Experiment gives MoSSe (Janus 2H-type monolayer, P3m1) a highest zone-centre phonon of 444 cm⁻¹ (monolayer, 10 K, Raman). With CHGNet 0.3.0+D3(BJ) (machine-learned potential), we obtain for MoSSe (Cm) (remark: without LO-TO splitting) a highest-frequency Γ mode without LO–TO splitting of 379 1/cm.

Calculations on Sc<sub>4</sub>Pd<sub>4</sub>AgAu<sub>3</sub> (Imm2, No. 44) with PET-MAD-S 1.6 (machine-learned potential) yield an isotropic shear modulus μ (Hill approximation) of 40.15 GPa, an E<sub>VRH</sub> of 107.4 GPa, a highest Gamma-point phonon wavenumber of the calculated cell of 240.7 1/cm, a ΔH<sub>mix</sub> relative to ScPdAg (I4mm) and ScPdAu (I4mm) of -4.504 meV atom⁻¹, a Poisson's ratio ν<sub>H</sub> in the Hill approximation of 0.337 and a longitudinal acoustic velocity (polycrystalline average) of 3.990 km s⁻¹.

Calculations on KGaC2O6 (R-3) (on the lattice of KAlC2O6) with HSE yield a theoretical E<sub>g</sub> of 6.01 eV.

Calculations on ZrScRh10 (C2/m) with HISS yield a V/N of 14.3 Å3/atom.

Calculations on In<sub>6</sub>AlP<sub>6</sub>Sb (R3m, No. 160) with r²SCAN (remark: without LO-TO splitting) yield a highest-frequency Γ mode without LO–TO splitting of 434 1/cm.

With GGA-PBEsol, we obtain for CsLi2P (R-3m) a C<sub>13</sub> of 0.37 GPa, a C<sub>33</sub> of 44.45 GPa, a C<sub>44</sub> of 4.97 GPa and a Poisson's ratio ν<sub>H</sub> in the Hill approximation of 0.231.

With r²SCAN, we obtain for Ca<sub>2</sub>Cu<sub>4</sub>Se<sub>3</sub>S (Cm, No. 8) a V/N of 18.9 Å3/atom.

Calculations on BaAu<sub>5</sub> (F-43m, No. 216) with HSE yield a N(E) within ~0.2 eV of E<sub>F</sub> of 0.403 states/eV per atom.

With DFT-LDA, we obtain for BeCdHgSe<sub>3</sub> (Cm, No. 8) (remark: doubtful: it includes the strain energy of another functional's geometry) an E<sub>form</sub> of -0.48 eV atom⁻¹.

With HSEsol, we obtain for Li<sub>2</sub>TiN<sub>2</sub> (P-3m1, No. 164) a theoretical E<sub>g</sub> of 1.85 eV.

With MACE-MPA-0 (machine-learned potential), we obtain for NaKSeS (P3m1, No. 156) an E<sub>form</sub> of -0.81 eV atom⁻¹.

With DFT-LDA, we obtain for HfZr<sub>3</sub>C<sub>4</sub> (Pm-3m, No. 221) a N(E) within ~0.4 eV of E<sub>F</sub> of 0.156 states/eV per atom.